Calculations on the Fe2CoNi (110) surface [P4/mmm] (film thickness 6.1 Å) with PBE yield a surface energy of 2.31 J/m².
Calculations on the MgZnO2 (010) surface [Pmc21] (film thickness 5.6 Å) with PBEsol yield an electron affinity of 3.35 eV.
Calculations on SnGe2O6 [C2] with TPSS (remark: doubtful: it includes the strain energy of another functional's geometry) yield an energy of mixing from GeO2 and SnO2 in the P3221 structure of -10.39 meV/atom.
Calculations on the (010) surface of FeNiB2 [Pmn21] (20.8 Å film) with PBE (remark: doubtful) yield a density of states within about 0.2 eV of the Fermi level of 0.569 states/eV per atom.
Calculations on the (010) surface of Ta2NbWMo2 [Cmm2] (4.6 Å film) with r2SCAN+D3(BJ) yield a work function of 4.64 eV.
With PBE, we obtain for the Al2PAs (11-20) surface [R3m] (film thickness 9.9 Å) an electron affinity of 4.58 eV.
Experimentally, PbCl2 (Pnma) has a band gap of 4.86 eV (probably a direct gap, at an unstated temperature, from optical spectra, on microcrystals embedded in NaCl). Calculations on the (100) surface of cotunnite (PbCl2) [Pnma] (11.3 Å film) with HSE06@PBE yield a calculated smallest direct gap of 3.882 eV.
With PBEsol, we obtain for TiWSi4 [F222] a density of states within about 0.4 eV of the Fermi level of 0.350 states/eV per atom.
With MACE-MPA-0 (machine-learned potential), we obtain for a sheet of Zr2TeSe3 an energy of mixing from ZrSe2 and ZrTe2 as such sheets of 0.506 meV/atom.
Calculations on the point defect V_B[0] in hexagonal TiB2 (24-atom supercell, B-rich conditions) with PBE yield a formation energy of 3.55 eV.
Calculations on a (10-10) film of AlAs (about 14 Å thick, with Sb for the outermost As) with LDA yield an electron affinity of 3.86 eV.
Calculations on MgAg3 [I4/mmm] with PBEsol yield a lattice constant a of 4.068 Å and a lattice constant c of 8.196 Å.
Calculations on the (110) surface of L10 NiFe [P4/mmm] (3.6 Å film) with vdW-DF2 (remark: doubtful: it includes the strain energy of another functional's geometry) yield a surface energy of 2.09 J/m².
With PBE, we obtain for the point defect As_Si in Cr3Si-type Mo3Si (1 out of 8) a lattice constant a of 4.915 Å, a mean distance from the doped site to its 12 nearest neighbours of 2.767 Å and a change in volume per atom of 0.400 %.
Calculations on the orthorhombic FeB4 (010) surface (film thickness 10.6 Å) with PBE yield a work function of 5.77 eV.
In experiments on SiO2 (amorphous), the ionisation energy is 9.4 eV. With LDA, we obtain for the (0001) surface of α-quartz SiO2 [P3121] (5.5 Å film) an ionization potential of 8.26 eV.
Calculations on the (100) surface of LaSiGeTaO8 [I-4m2] (10.4 Å film) with PBE yield an electron affinity of 4.22 eV.
With PET-OMAD-S (machine-learned potential), we obtain for the w-BN (11-20) surface (film thickness 7.7 Å) a surface energy of 2.48 J/m².
Calculations on PtNiSi2 [Pmn21] with PBE yield a lattice constant a of 3.523 Å, a lattice constant b of 5.397 Å and a lattice constant c of 5.842 Å.
Calculations on HfZrS3Te [Cm] with r2SCAN (remark: doubtful: it includes the strain energy of another functional's geometry) yield a formation energy of -1.61 eV per atom.
With AM05, we obtain for the AlH3 (11-20) surface [R-3c] (film thickness 6.7 Å) an electron affinity of 4.23 eV.
Calculations on the point defect O_i[0] in Fe2Se3O9 [P63/m] (supercell of 28 atoms) with BLYP (remark: not the ground state) yield a net spin moment of the cell of 20 μB and a largest spin moment on one atom of 3.918 μB.
Calculations on the point defect Ta_Nb in NbSnS3Se [P3m1] (1 out of 4) with PBE+D3(BJ) yield a lattice constant a of 3.546 Å, a lattice constant c of 11.65 Å, a mean distance from the doped site to its 6 nearest neighbours of 2.498 Å and a change in volume per atom of 0.225 %.
Calculations on the In2SeS (100) surface [Pmn21] (film thickness 8.2 Å) with PBE yield a calculated band gap of 1.31 eV.
Calculations on the (010) surface of TiW [Cmmm] (11.4 Å film) with optB88-vdW yield a work function of 4.76 eV.
With EAM (force field), we obtain for CoCuAl [F-43m] a volume of 15.3 Å³ per atom.
Calculations on the (10-10) surface of sudburyite (PdSb) [P63/mmc] (7.0 Å film) with PBE yield a surface energy of 0.72 J/m².
Calculations on a nanosheet of CoCrS2Br2 [Pmm2] (1L) with LDA yield a largest spin moment on one atom of 2.743 μB.
Experiment gives MoSSe (P3m1) a = 3.25 Å (film, 1 layer, 13 K, STM height profile). Calculations on MoSSe [P3m1] with PBE+D3(BJ) yield a lattice constant a of 3.210 Å and a lattice constant c of 24.79 Å.
With PBEsol, we obtain for the point defect In_Mo in WMoO2S2 [P-6m2] (ε_biaxial = -1%, strain plane (0001) in the ordered-cell basis, doping level 1/4) (remark: doubtful) a density of states within about 0.4 eV of the Fermi level of 0.261 states/eV per atom.
With PBE, we obtain for a neutral Ta vacancy in TaWCN [Pmm2] (32-atom cell) a mean outward shift of the defect site's first shell of neighbours of 0.096 Å and a largest shift of a host atom of 0.153 Å.
Calculations on the point defect As_N in cubic Cu3N (1 out of 8) with PBE yield a calculated gap between filled and empty levels of 0.048 eV.